Calculations on GaZn5Rh6 in Cmmm, No. 65 with r2SCAN yield a plasma frequency ωp of 6.56 eV, a root-mean-square Fermi velocity of 7.50 ×10⁵ m/s, a ρλ of 8.90 ×10⁻¹⁶ Ω m², a min. plasma freq. of 6.42 eV, a Drude plasma energy (maximum over directions) of 6.75 eV and a resistivity scaling figure of merit ρλ for the best axis of 8.50 ×10⁻¹⁶ Ω m². Calculations on Hf2C in Pnma, No. 62 with r2SCAN yield a bare Drude plasma energy of 3.33 eV, a minimum unscreened ħω_p over polarizations of 2.67 eV, a lowest plasmon energy ħω_pl of 18.43 eV, a solar absorptance αs (opaque) of 52 %, a daylight transmission at 10 nm thickness of 42 % and a width of the hyperbolic frequency range of 0.00 eV. As measured, MgRb3H5 (P4/ncc) has a volume of 22.23 Å³/atom (diffraction). With r2SCAN, we obtain for MgRb3H5 in I4/mcm, No. 140 a mean atomic volume of 21.2 Å³/atom. With r2SCAN, we obtain for Pd4Hf2ScSi4 in Immm, No. 71 an electric field gradient Vzz at Sc of -1.93 ×10²¹ V/m², an EFG asymmetry parameter η at the Sc site of 0.02, a Sc NQCC (absolute value) of 10.3 MHz, a frequency of the uppermost Sc NQR line of 2.20 MHz, an electric field gradient Vzz at Hf of 10.5 ×10²¹ V/m² and an EFG asymmetry parameter η at the Hf site of 0.91.